Simulation summary

Ni3Pd2Co2 (C2/m, no. 12) by PET-OMat-S (machine-learned potential) -> lowest optical-branch frequency at the BZ center (negative for an imaginary mode) 110.5 1/cm
Al2PtZr6 (P-62m, no. 189) by MACE-MPA-0 (machine-learned potential) -> lowest optical-branch frequency at the BZ center (negative for an imaginary mode) 75.42 1/cm
Y2LaB6 (R-3m, no. 166), under biaxial strain of +1% in the (0001) plane by PET-OMat-S (machine-learned potential) -> strain energy E_s 1.104 meV/atom, average in-plane stress (tensile positive) 1.504 GPa
Mg3Y2Co2 (Cmmm) by DFT-r2SCAN -> average volume per atom 21.6 A^3/atom
YGdP2 (R-3m, no. 166), under biaxial strain of +2.4% in the (0001) plane by DFT-PBEsol -> (0001) out-of-plane strain -1.942 %
Fr2AsOF5 (I4mm), -2.4% uniaxial strain along [110], other dimensions held by DFT-PBEsol -> CBM effective mass 0.75 m_0
IrCoW2 (Pmma, no. 51), under biaxial strain of -2.25% in the (010) plane, other dimensions fixed by DFT-r2SCAN -> mean nearest-neighbour (NN) spacing 2.608 Å, minimum distance from Co to its nearest neighbors 2.579 Å, maximum first-shell bond length around cobalt 2.707 Å
Ag3P11 (Cm, no. 8), at a pressure of 1.5 GPa by HSEsol -> calculated energy band gap 1.41 eV
Co2RhCdC (P4/mmm, no. 123) by PBEsol+SOC -> density of electronic states g(E) within roughly 0.2 eV on either side of the Fermi level 0.788 states/eV per atom, largest atomic spin magnetic moment 0.533 μB, maximum on-site orbital magnetic moment (absolute value) 0.011 μB
EuCsTe2 (P63/mmc, no. 194), -2.4% uniaxial deformation along [0001] by DFT-PBEsol -> average volume per atom 39.8 A^3/atom
IrTi3 (P4/mmm, no. 123) by DFT-HSE06 -> bulk modulus K 182 GPa
wurtzite-derived Mg2PN3, under biaxial strain of +1.2% in the (100) plane by DFT-HSE06 -> average volume per atom 10.9 A^3/atom [experiment: unstrained Mg2PN3 (Cmc21): volume = 10.87 Å³/atom (diffraction)]